crystal; space group; case; theory; cell volume per atom [A^3/atom]; experiment
HfZrNi₄Si₄; Cmmm; -; PET-OMAD-S (machine-learned potential); 13.3; -
La2O2Se; P-3m1; +0.75% uniaxial strain along [0001]; PET-MAD-S 1.6 (machine-learned potential); 20.7; unstrained La2O2Se (P-3m1): volume 20.44 Å³/atom (diffraction)
Sc4AgRh3; Im-3m; -; PET-OMAD-S (machine-learned potential); 16.8; -
Hg2ZnS3; P3m1; -; LDA; 22.5; -
HgZn₂Te₃; I-4m2; -; vdW-DF-C09; 31.3; -
fluorite-type platinum dialuminide; -; -; r²SCAN; 17.2; volume 17.20 Å³/atom (diffraction)
Na₂HgO₂; I4/mmm; -; PET-OMat-S (machine-learned potential); 16.1; volume 15.49 Å³/atom (diffraction)
NaNCO; R3m; +1.5% equibiaxial strain in (0001); r²SCAN; 14.1; unstrained NaNCO (R3m): volume 13.93 Å³/atom (diffraction)
cubic rhenium trioxide; -; at 5 gigapascals; rev-vdW-DF2; 13.3; ReO3 (Pm-3m) at ambient pressure: volume 13.02 Å³/atom (diffraction)
NiCuAl₃; P3m1; -; PET-OMat-S (machine-learned potential); 14.2; -
rock-salt PbSe; Fm-3m; at 4 GPa; PET-OMAD-S (machine-learned potential); 26.5; PbSe (Fm-3m) at ambient pressure: volume 28.71 Å³/atom (diffraction)
Hg₄TeS₃; P-43m; -; PBEsol; 27.7; -
wurtzite aluminum nitride; P6₃mc; -; RPBE; 10.7; volume 10.43 Å³/atom (diffraction)
CuAgI₂; P-4m2; -; PBEsol; 29.7; -
rock-salt YS; Fm-3m; -; PBE; 21.1; volume 20.65 Å³/atom (diffraction)
PbGe₃O₈; Immm; -; PET-OMAD-S (machine-learned potential); 10.6; -
AlBNAs; R3m; -; r²SCAN; 12.4; -
TiSi₂C₃; I-4m2; -; PBE; 11.5; -
rock-salt CaS; Fm-3m; -; PBEsol+D3; 22.1; volume 23.03 Å³/atom (diffraction)
MgCdS₂; P-4m2; -; PET-OMAD-S (machine-learned potential); 23.6; -
alpha-germanium telluride; -; at 4.5 gigapascals; r²SCAN; 25.0; GeTe (Fm-3m) at ambient pressure: volume 27.27 Å³/atom (diffraction)
magnesium antimonide; P-3m1; -2% [11-20] uniaxial strain; PBEsol; 25.6; unstrained Mg3Sb2 (P-3m1): volume 26.18 Å³/atom (diffraction)
AuZnAs; F-43m; -; LAK; 20.5; -
PbSiGe₂; P-4m2; -; PBEsol; 25.9; -